First-principles data

* GaCr3S6 (space group P3m1, No. 156): r2SCAN log moment slope with log volume 0.41, hydrostatic bulk modulus 76.0 GPa
* Ti8NiAg3 (space group P4/mmm, No. 123): r2SCAN log moment slope with log volume 8.18, hydrostatic bulk modulus 126 GPa
* Ca3MoN3 (space group P63/m): r2SCAN log moment slope with log volume 2.93, hydrostatic bulk modulus 50.8 GPa
* MnRhZn6 (space group Fm-3m, No. 225): r2SCAN log moment slope with log volume 0.95, hydrostatic bulk modulus 122 GPa
* alpha-manganese bismuth: r2SCAN log moment slope with log volume 0.60, hydrostatic bulk modulus 47.9 GPa
* maricite-type sodium iron phosphate: r2SCAN+U log moment slope with log volume 0.01, hydrostatic bulk modulus 94.6 GPa
* Ni3Ga2S2 (space group R-3m, No. 166): r2SCAN log moment slope with log volume 6.19, hydrostatic bulk modulus 93.3 GPa
* ZrVPt6 (space group P4/mmm): r2SCAN log moment slope with log volume 1.07, hydrostatic bulk modulus 243 GPa
* Hf5Mn4Zn (space group P4/mmm): r2SCAN log moment slope with log volume 1.17, hydrostatic bulk modulus 113 GPa
* Eu3Pd4As4 (space group Pmmm, No. 47): r2SCAN log moment slope with log volume 0.04, hydrostatic bulk modulus 87.1 GPa
* Sr2Ca6La (space group P-6m2, No. 187): r2SCAN log moment slope with log volume 0.09, hydrostatic bulk modulus 16.1 GPa
* Ag2V3TeS6 (space group Pm, No. 6): r2SCAN log moment slope with log volume 9.94, hydrostatic bulk modulus 57.8 GPa
* Sc3CoSn (space group P63/mmc, No. 194): r2SCAN log moment slope with log volume 3.48, hydrostatic bulk modulus 69.6 GPa
* Y5Ga2Sn (space group I4/mcm, No. 140): r2SCAN log moment slope with log volume 3.50, hydrostatic bulk modulus 62.0 GPa
* Fe2AlB2 MAB phase: r2SCAN log moment slope with log volume 0.59, hydrostatic bulk modulus 229 GPa [expt.: bulk modulus 162.4 GPa (298 K, mechanical resonance)]
* Y7Ru2Te2 (space group Imm2, No. 44): r2SCAN log moment slope with log volume 1.47, hydrostatic bulk modulus 64.1 GPa
* TaV5Mn6 (space group Cmmm, No. 65): r2SCAN log moment slope with log volume 2.19, hydrostatic bulk modulus 95.8 GPa
* FePd3 (space group I4/mmm): r2SCAN log moment slope with log volume 0.14, hydrostatic bulk modulus 184 GPa [expt.: FePd3 (atomically ordered cubic (Cu3Au type), Pm-3m): bulk modulus 183 GPa (high-pressure powder neutron diffraction)]
* hexagonal MnNiGe (space group P63/mmc): r2SCAN log moment slope with log volume 0.48, hydrostatic bulk modulus 133 GPa
* La4RuGe (space group C2/c, No. 15): r2SCAN log moment slope with log volume 4.77, hydrostatic bulk modulus 33.7 GPa
* CoPd6Pt (space group C2/m, No. 12): r2SCAN log moment slope with log volume 0.40, hydrostatic bulk modulus 189 GPa
* Ba2Pd2Al (space group R-3m, No. 166): r2SCAN+rVV10 log moment slope with log volume -1.74, hydrostatic bulk modulus 21.4 GPa
* Ta2VPt3 (space group Pmma, No. 51): r2SCAN log moment slope with log volume 2.05, hydrostatic bulk modulus 245 GPa
* Ti6AuZn (space group Pm-3, No. 200): r2SCAN log moment slope with log volume 3.83, hydrostatic bulk modulus 128 GPa